According to DFT-r2SCAN, Fe8RuSi8W7 (F-43m, no. 216) has a largest atomic magnetic moment of 0.87 μB, a μ0M of 0.00 T and an energy by which FM order is favored over the best competing order of -21 meV per magnetic atom.

At the DFT-r2SCAN level, LuVO3 (Pnma) shows a largest atomic magnetic moment of 1.50 μB, a μ0M of 0.43 T and an energy by which FM order is favored over the best competing order of 7 meV per magnetic atom. In experiments on it, the ordered moment is 1.2 μB (single crystal, for V, single-crystal neutron diffraction and spherical neutron polarimetry).

At the DFT-r2SCAN level, MnTa15O41 (C2) (remark: the magnetic order is undecided) shows a largest atomic magnetic moment of 0.09 μB, a μ0M of 0.00 T and an energy by which FM order is favored over the best competing order of 3 meV per magnetic atom.

According to r²SCAN+U, ZnFe2(AsO4)2(OH)2 (P21/c) has a largest atomic magnetic moment of 3.96 μB, a μ0M of 0.00 T and an energy by which FM order is favored over the best competing order of -44 meV per magnetic atom.

At the r²SCAN+rVV10 level, Ca2LaO7Ru2 (Cmc2_1, no. 36) (remark: the magnetic order is undecided) shows a largest atomic magnetic moment of 0.88 μB, a μ0M of 0.00 T, a magnitude of the spin polarization at the Fermi level of 0.00 % and an energy by which FM order is favored over the best competing order of -4 meV per magnetic atom.

According to r²SCAN+rVV10, CuV2O6 (Cmce) has a largest atomic magnetic moment of 0.61 μB, a μ0M of 0.00 T and an energy by which FM order is favored over the best competing order of -26 meV per magnetic atom. Experimentally, CuV2O6 (triclinic, P-1) has an ordered moment of 0.7 μB (for Cu, 0 K, powder neutron diffraction with NMR extrapolation).

According to DFT-r2SCAN, CuCo5Se8 (F-43m) has a largest atomic magnetic moment of 1.95 μB, a μ0M of 0.09 T, a magnitude of the spin polarization at the Fermi level of 82 % and an energy by which FM order is favored over the best competing order of 47 meV per magnetic atom.

At the DFT-r2SCAN level, CrN2Ta (P6_3/mmc, no. 194) shows a largest atomic magnetic moment of 2.42 μB, a μ0M of 0.00 T, a magnitude of the spin polarization at the Fermi level of 0.00 % and an energy by which FM order is favored over the best competing order of -33 meV per magnetic atom.

At the DFT-r2SCAN level, UFe4P12 (Im-3) shows a largest atomic magnetic moment of 1.91 μB and a μ0M of 0.10 T. As measured, it has a saturation moment per atom of 0.112 μB (filled skutterudite, single crystal, 1.9 K, magnetisation reached at 3 T).

At the DFT-r2SCAN level, Ba16GdSc15O40 (P1) (remark: the magnetic order is undecided) shows a largest atomic magnetic moment of 6.84 μB, a μ0M of 0.07 T and an energy by which FM order is favored over the best competing order of 0.0 meV per magnetic atom.

According to DFT-r2SCAN, Ni5ZnTe2 (I4/mmm) (remark: the magnetic order is undecided) has a largest atomic magnetic moment of 0.19 μB, a μ0M of 0.00 T, a magnitude of the spin polarization at the Fermi level of 0.00 % and an energy by which FM order is favored over the best competing order of 0.0 meV per magnetic atom.

At the DFT-r2SCAN level, YCo3Al2 (P6222) shows a largest atomic magnetic moment of 1.84 μB, a μ0M of 0.59 T and a magnitude of the spin polarization at the Fermi level of 44 %.

At the DFT-r2SCAN level, NaSr7Ir4Nb4O24 (R3) (remark: the magnetic order is undecided) shows a largest atomic magnetic moment of 0.12 μB, a μ0M of 0.02 T, a magnitude of the spin polarization at the Fermi level of 62 % and an energy by which FM order is favored over the best competing order of 3 meV per magnetic atom.

At the DFT-r2SCAN level, As4Ba2O2TaTi3 (Cmmm, no. 65) shows a largest atomic magnetic moment of 0.51 μB, a μ0M of 0.00 T, a magnitude of the spin polarization at the Fermi level of 0.00 % and an energy by which FM order is favored over the best competing order of -33 meV per magnetic atom.

At the r²SCAN+U level, CrO24Sr7Ta4V4 (Pc, no. 7) shows a largest atomic magnetic moment of 3.00 μB, a μ0M of 0.00 T and an energy by which FM order is favored over the best competing order of -24 meV per magnetic atom.

According to DFT-r2SCAN, CeGaPt4 (Cmmm, no. 65) (remark: the magnetic order is undecided) has a largest atomic magnetic moment of 0.88 μB, a μ0M of 0.10 T and a magnitude of the spin polarization at the Fermi level of 50 %.

At the DFT-r2SCAN level, BaFGd7O15Sc8 (Cm, no. 8) (remark: the magnetic order is undecided) shows a largest atomic magnetic moment of 6.87 μB, a μ0M of 0.14 T and an energy by which FM order is favored over the best competing order of -5 meV per magnetic atom.

According to DFT-r2SCAN, Y5Ru3 (P63/mcm) (remark: the magnetic order is undecided) has a largest atomic magnetic moment of 0.06 μB, a μ0M of 0.02 T, a magnitude of the spin polarization at the Fermi level of 8 % and an energy by which FM order is favored over the best competing order of 1 meV per magnetic atom.

At the DFT-r2SCAN level, B24Co35PtY12 (Cmmm, no. 65) (remark: the magnetic order is undecided) shows a largest atomic magnetic moment of 0.74 μB, a μ0M of 0.02 T and a magnitude of the spin polarization at the Fermi level of 1 %.

According to DFT-HSE06, Co7F16Sr (Fm-3m, no. 225) (remark: the magnetic order is undecided) has a largest atomic magnetic moment of 2.73 μB, a μ0M of 0.13 T and an energy by which FM order is favored over the best competing order of -9 meV per magnetic atom.

According to r²SCAN+U, Cu24O32PtSr7 (Cmm2, no. 35) has a largest atomic magnetic moment of 0.64 μB and a μ0M of 0.00 T.

At the DFT-r2SCAN level, FeGe16O48PSi6 (P1, no. 1) (remark: the magnetic order is undecided) shows a largest atomic magnetic moment of 3.71 μB.

At the DFT-r2SCAN level, AsFe5Y (P4/nmm, no. 129) (remark: the magnetic order is undecided) shows a largest atomic magnetic moment of 2.91 μB, a μ0M of 1.50 T, a magnitude of the spin polarization at the Fermi level of 54 % and an energy by which FM order is favored over the best competing order of 1 meV per magnetic atom.

At the DFT-r2SCAN level, Gd8O19Ti4 (P-1, no. 2) (remark: the magnetic order is undecided) shows a largest atomic magnetic moment of 6.88 μB, a μ0M of 0.00 T and an energy by which FM order is favored over the best competing order of -3 meV per magnetic atom.

At the r²SCAN+U level, LiMg14Ni4TcO20 (P21/m) (remark: the magnetic order is undecided) shows a largest atomic magnetic moment of 1.65 μB, a μ0M of 0.06 T and an energy by which FM order is favored over the best competing order of -91 meV per magnetic atom.

At the DFT-r2SCAN level, MnFe3N4 (Pmc21) shows a largest atomic magnetic moment of 3.25 μB, a μ0M of 0.13 T and a magnitude of the spin polarization at the Fermi level of 100 %.

According to DFT-r2SCAN, Mn3GaN (Pm-3m) has a largest atomic magnetic moment of 3.14 μB, a μ0M of 0.64 T, a magnitude of the spin polarization at the Fermi level of 14 % and an energy by which FM order is favored over the best competing order of -108 meV per magnetic atom. When it is measured, the ordered moment is 2.34 μB (cubic, for Mn, 4.2 K).

According to DFT-r2SCAN, Fe14Si4Te5 (Cmmm) has a largest atomic magnetic moment of 2.79 μB, a μ0M of 0.00 T, a magnitude of the spin polarization at the Fermi level of 0.00 % and an energy by which FM order is favored over the best competing order of -50 meV per magnetic atom.

At the r²SCAN+U level, Ni7Ga2O10 (P1) shows a largest atomic magnetic moment of 1.68 μB, a μ0M of 0.00 T and an energy by which FM order is favored over the best competing order of -71 meV per magnetic atom.

At the r²SCAN+U level, Ti2O3 (Fddd) shows a largest atomic magnetic moment of 0.69 μB, a μ0M of 0.00 T and an energy by which FM order is favored over the best competing order of -47 meV per magnetic atom.

According to r²SCANh, O32Sn11Ti4W (Fmm2, no. 42) has a largest atomic magnetic moment of 0.64 μB and a μ0M of 0.00 T.

At the r²SCAN+D4 level, Hf2Te2Ti (I4/mmm, no. 139) (remark: the magnetic order is undecided) shows a largest atomic magnetic moment of 1.19 μB, a μ0M of 0.00 T and a magnitude of the spin polarization at the Fermi level of 0.00 %.